Simulation summary

Compound & Symmetry & System & Theory & Lattice parameter a [angstrom] & Unit-cell parameter c [angstrom] & ρ [g/cm³] & Average nearest-neighbor distance [angstrom] & Smallest first-neighbour distance of magnesium [angstrom] & Longest Mg–neighbour distance in the first coordination sphere [angstrom] & lab value \\
\hline
Na2MgSn & P63/mmc & uniaxially strained by +2% along [0001] & DFT-PBEsol & 5.013 & 10.16 & 2.840 & 3.107 & 2.894 & 2.894 & unstrained Na2MgSn (P63/mmc): a = 5.049, c = 10.095 Å (single crystal, single-crystal X-ray diffraction) \\